Calculated properties

| Crystal | Space group | expt. | Functional | Remark | Result |
|---|---|---|---|---|---|
| Zn4SrO5 | P3m1, trigonal | - | DFT-HSE06 | - | calculated min. direct gap 1.53 eV |
| LaNbO4 | I41/a | LaNbO4 (monoclinic fergusonite, C2/c): band gap = 4.35 eV (powder, UV-vis diffuse reflectance); LaNbO4 (monoclinic, C2/c): density = 5.906 g/cm³ (powder, X-ray density, XRD unit cell) | DFT-HSE06 | - | calculated min. direct gap 5.92 eV; density ρ 5.80 g/cm³; decomposition energy ΔEd (compound minus competing phases) -84 meV per atom |
| SnO | Pmn21, orthorhombic | SnO (P4/nmm): smallest direct gap = 2.27 eV, band gap = 0.7 eV | DFT-HSE06 | - | calculated min. direct gap 2.77 eV; calculated band gap including spin-orbit coupling 2.00 eV |
| wurtzite-derived Mg2SbN3 | Cmc21 | - | DFT-HSE06 | - | calculated min. direct gap 2.70 eV |
| Ag3Dy3Sb4 | I-43d, cubic | - | DFT-HSE06 | 4f levels left out | calculated min. direct gap 1.08 eV |
| Hg2GeSiP4 | I-4, tetragonal | - | DFT-HSE06 | - | calculated min. direct gap 1.50 eV |
| Mn2GeO4 | Imma | - | DFT-r2SCAN | - | calculated min. direct gap 0.57 eV; calculated band gap including spin-orbit coupling 0.53 eV |
| Zn3CdO4 | P3m1, trigonal | Zn3CdO4 (alloy, P63mc): band gap = 2.46 eV (film, near-band-edge luminescence) | DFT-HSE06 | - | calculated min. direct gap 1.75 eV; calculated band gap including spin-orbit coupling 1.74 eV; density ρ 5.97 g/cm³; decomposition energy ΔEd (compound minus competing phases) 42 meV per atom |
| ZnMg4Se5 | Cmc21, orthorhombic | - | DFT-HSE06 | - | calculated min. direct gap 3.43 eV |
| MgPbI4 | P2/m, monoclinic | - | HSE06+D3 | - | calculated min. direct gap 3.66 eV; calculated band gap including spin-orbit coupling 2.56 eV; density ρ 5.63 g/cm³; decomposition energy ΔEd (compound minus competing phases) 20 meV per atom |
| BiSbO4 | P21/c, monoclinic | - | DFT-HSE06 | - | calculated min. direct gap 4.28 eV |
| Li2Al2SiO6 | Cc | - | DFT-HSE06 | - | calculated min. direct gap 6.40 eV; density ρ 2.73 g/cm³; decomposition energy ΔEd (compound minus competing phases) 148 meV per atom |